Calculated properties

triclinic Hg2Cd2STe3 (P1), neutral Te vacancy defect (site 3 of 3), 32-atom cell | HISS | calculated largest Eg near the Fermi energy: 1.580 eV | calculated highest occupied to lowest unoccupied eigenvalue gap: 1.580 eV
ThCr2Si2-type Co2LaP2 | DFT-PBEsol | net magnetic moment μ: 0.17 μ_B/atom; vs lab value: net moment 0.184 μB/atom (at 2 K, from Arrott plots of the magnetisation, on a single crystal)
orthorhombic magnesium scandium tin nitride MgSc2SnN4 (Pmm2), neutral N vacancy defect (next to 2 Mg, 2 Sc and 1 Sn), 32-atom cell, from the pure elements | DFT-HSE06 (remark: doubtful: it includes the strain energy of another functional's geometry) | formation energy E_f: 2.23 eV
MoVSe4 (Pmma) | rVV10 | bulk modulus B0: 47 GPa
Ge2SeTe (Pmc21), sheet, 1 layer | r2SCAN+rVV10 | calculated smallest valence-to-conduction band gap at the same k-point: 1.041 eV
tetragonal intermetallic Ca3In12Sn (P4/mmm) | DFT-r2SCAN | unit-cell parameter a: 4.660 angstrom | c-axis lattice parameter: 19.20 angstrom
cubic intermetallic TiRhCuAl (F-43m) | DFT-r2SCAN | electronic DOS in a window of about ±0.4 eV centered on the Fermi energy: 0.656 states/eV per atom
monoclinic niobium selenide NbSe4 (C2/c) | TPSS | electronic DOS in a window of about ±0.4 eV centered on the Fermi energy: 0.265 states/eV per atom
(10-10)-oriented rhombohedral intermetallic NbMo6 surface (R-3), 10.2 Å film | r2SCAN+SOC | electronic DOS in a window of about ±0.2 eV centered on the Fermi energy: 0.709 states/eV per atom
cubic lutetium ruthenium germanide Lu4Ru7Ge6 (Im-3m), neutral Ru vacancy defect (4-fold site), 34-atom cell | r2SCAN+SOC | electronic DOS in a window of about ±0.4 eV centered on the Fermi energy: 0.713 states/eV per atom
Ca3La2 (R-3m) | BEEF-vdW (remark: doubtful: it includes the strain energy of another functional's geometry) | ΔHf: 0.02 eV per atom
Sr2MnCu3As4 (P-4m2), Au substituting for Cu (5-fold site), 16.7% Au | TM (remark: not the ground state) | electronic DOS in a window of about ±0.4 eV centered on the Fermi energy: 0.310 states/eV per atom | spin polarization ratio near the Fermi energy: -17.56 % | total spin magnetic moment of the cell: 9.445 Bohr magnetons | largest atomic spin magnetic moment: 3.958 Bohr magnetons
V7Rh (Im-3m), neutral V-on-Rh antisite, 32-atom cell | DFT-r2SCAN | average outward breathing displacement of the defect's nearest neighbours: -0.023 angstrom | largest displacement of a host atom: 0.034 angstrom
HfTi2C2 (R-3m) | r2SCAN+SOC (remark: doubtful: it includes the strain energy of another functional's geometry) | ΔHf: -0.89 eV per atom
tetragonal intermetallic Nb3WMo4 (P4/mmm), Ti substituting for W, 1 in 4 | DFT-PBEsol (remark: doubtful) | energy of substitution: -0.24 eV
hexagonal barium zirconium ruthenium oxide Ba3ZrRu2O9 (P6_3/mmc), S substituting for O (next to 2 Ru), 1 in 18 | r2SCAN+D3(BJ)-ATM | electronic DOS in a window of about ±0.4 eV centered on the Fermi energy: 0.434 states/eV per atom
tetragonal BiLaO2Br2 (P4mm) | evGW0@r2SCAN | calculated electronic band gap: 3.40 eV
HfZrS2Se2 (P2/m), Bi substituting for Se (next to 3 Zr), 1 in 8 | HSE06+D3(BJ) (remark: doubtful: it includes the strain energy of another functional's geometry) | energy of substitution: 3.02 eV
orthorhombic CdAg2SiS2Se2 (Fmm2) | PBEsol+D3 | average electron effective mass: 0.12 m0
monoclinic intermetallic Sc3Ni8Sn (Cm), neutral Ni vacancy defect (site 1 of 4), 36-atom cell, from the pure elements | DFT (LDA) (remark: doubtful: it includes the strain energy of another functional's geometry) | formation energy E_f: 1.65 eV
KZrTe2 (R3m) | DFT-r2SCAN | unit-cell parameter a: 4.154 angstrom | c-axis lattice parameter: 25.41 angstrom | D_calc: 5.057 g/cc | average nearest-neighbor distance: 3.077 angstrom | shortest interatomic distance: 2.954 angstrom
Nb2Pt3S8Se2 (P-3m1), neutral Se vacancy, 45-atom cell | rVV10 | average outward breathing displacement of the defect's nearest neighbours: -0.073 angstrom | largest displacement of a host atom: 0.290 angstrom
V11Ir (Immm), (001) surface, 18.7 Å film | vdW-DF-C09 | electronic DOS in a window of about ±0.2 eV centered on the Fermi energy: 1.216 states/eV per atom
2H-CuScO2 (P6_3/mmc), Mn substituting for Cu, 1 in 8 | GW (G₀W₀@r2SCAN) | calculated highest occupied to lowest unoccupied eigenvalue gap: 0.948 eV